{"compound": "HgZnSe2", "space_group": "P3m1", "method": "MACE-MPA-0+D3(BJ) (machine-learned potential)", "formation energy from the elements [eV atom⁻¹]": -0.41}
{"compound": "ordered Ge1.5Sn1.5N4", "space_group": "R-3m", "system": "under biaxial strain of +1% in the (11-20) plane", "method": "PBEsol", "calculated energy gap [eV]": 0.41}
{"compound": "SrZrO3", "space_group": "Imma", "system": "under biaxial strain of -1.6% in the (001) plane", "method": "PET-OMat-S+D3(BJ) (machine-learned potential)", "E(ε) − E(0) [meV atom⁻¹]": 6.283, "average in-plane normal stress (+ tensile, − compressive) [GPa]": -4.614}
{"compound": "RbMgScN2", "space_group": "P-4m2", "method": "PBE", "calculated direct band gap [eV]": 2.144}
{"compound": "Ga2PBi", "space_group": "R3m", "system": "under uniaxial strain of -2% in the [0001] direction", "method": "LDA", "atomic volume [Å^3/atom]": 24.6}
{"compound": "ErSi2", "space_group": "P6/mmm", "system": "under uniaxial strain of +2% in the [0001] direction", "method": "PBEsol", "lattice parameter along the a axis [Å]": 3.999, "unit-cell parameter c [Å]": 3.879, "density [g cm⁻³]": 6.904, "⟨dNN⟩ [Å]": 2.545, "shortest Si–neighbor distance in the first coordination shell [Å]": 2.309, "distance from silicon to the furthest atom in its first coordination sphere [Å]": 2.309, "experiment": "unstrained ErSi2 (AlB2 type, P6/mmm): a = 3.79, c = 4.085 Å; unstrained ErSi2 (P6/mmm): density 7.257 g/cm³ (X-ray)"}
{"compound": "Hf2ZrS3Se3", "system": "sheet, +2% uniaxial strain along the shortest lattice vector", "method": "PBEsol", "remark": "doubtful", "average electron effective mass [m_0]": 0.39}
{"compound": "HfZrSi2O8", "space_group": "I-4m2", "method": "PBE", "lattice parameter along the a axis [Å]": 6.649, "unit-cell parameter c [Å]": 6.018, "density [g cm⁻³]": 5.666, "⟨dNN⟩ [Å]": 1.723}
{"compound": "NaLiSiH6", "space_group": "F-43m", "system": "under uniaxial strain of +0.5% in the [111] direction", "method": "PBE", "remark": "doubtful", "lowest optical-branch frequency at the BZ center (negative for an imaginary mode) [cm⁻¹]": -67.49}
{"compound": "ordered YSc0.5In0.5N2", "space_group": "R3m", "system": "under biaxial strain of -3% in the (0001) plane", "method": "PBEsol", "calculated energy gap [eV]": 0.48}
{"compound": "HfNbAlC", "space_group": "P-3m1", "method": "r2SCAN+SOC", "near-Fermi-level density of states (DOS, window half-width ≈ 0.4 eV) [states/eV per atom]": 0.336}
{"compound": "In2AlN3", "space_group": "P3m1", "method": "B3LYP", "calculated direct band gap [eV]": 1.875}
{"compound": "AgAsS2", "space_group": "R-3m", "method": "PBE+D3(BJ)", "atomic volume [Å^3/atom]": 18.5, "experiment": "AgAsS2 (R-3): volume 21.44 Å³/atom (diffraction)"}
{"compound": "CaHgGeSb2", "space_group": "P-6m2", "system": "under biaxial strain of -2.4% in the (0001) plane", "method": "r2SCAN", "strain along the (0001) plane normal [%]": 6.035}
{"compound": "TiMoN", "space_group": "Fdd2", "method": "r2SCAN", "remark": "doubtful: it includes the strain energy of another functional's geometry", "energy relative to the ordered Imma structure [meV atom⁻¹]": 1.216}
{"compound": "Cd3S2Se", "space_group": "Cm", "system": "under biaxial strain of -0.75% in the (100) plane", "method": "PBEsol", "orientationally averaged effective hole mass (harmonic average) [m_0]": 0.259, "E(ε) − E(0) [meV atom⁻¹]": 0.757, "average in-plane normal stress (+ tensile, − compressive) [GPa]": -0.505}
{"compound": "Nb2MoReSeS7", "system": "sheet, biaxial in-plane strain ε = +1.5%", "method": "PET-MAD-S 1.6 (machine-learned potential)", "E(ε) − E(0) [meV atom⁻¹]": 6.112, "average in-plane stress (tensile positive) [N/m]": 2.056}
{"compound": "Hf4Ni7Ge6", "space_group": "Im-3m", "system": "+4.5% biaxial strain in the (001) plane", "method": "SevenNet-0 (machine-learned potential)", "E(ε) − E(0) [meV atom⁻¹]": 34.68, "average in-plane normal stress (+ tensile, − compressive) [GPa]": 8.106}
{"compound": "La2V2O7", "space_group": "I41/a", "method": "PBE+U", "lattice parameter along the a axis [Å]": 7.396, "unit-cell parameter c [Å]": 10.42}
{"compound": "hcp Au", "space_group": "P63/mmc", "system": "+0.5% biaxial strain in the (11-20) plane", "method": "PBE", "lowest optical-branch frequency at the BZ center (negative for an imaginary mode) [cm⁻¹]": 34.76}
{"compound": "Ta2WGe6", "space_group": "C222", "method": "LDA", "near-Fermi-level density of states (DOS, window half-width ≈ 0.2 eV) [states/eV per atom]": 0.285}
{"compound": "hexagonal ZnTe", "space_group": "P63mc", "system": "under biaxial strain of +0.8% in the (0001) plane", "method": "PBE", "strain along the (0001) plane normal [%]": -0.395}
{"compound": "MnFeNi2", "space_group": "Pmmm", "method": "PBE", "near-Fermi-level density of states (DOS, window half-width ≈ 0.4 eV) [states/eV per atom]": 0.934, "max. atomic spin moment ms [μ_B]": 2.784}
{"compound": "BaTaNb2O6", "space_group": "Cm", "method": "RPBE", "near-Fermi-level density of states (DOS, window half-width ≈ 0.2 eV) [states/eV per atom]": 0.310}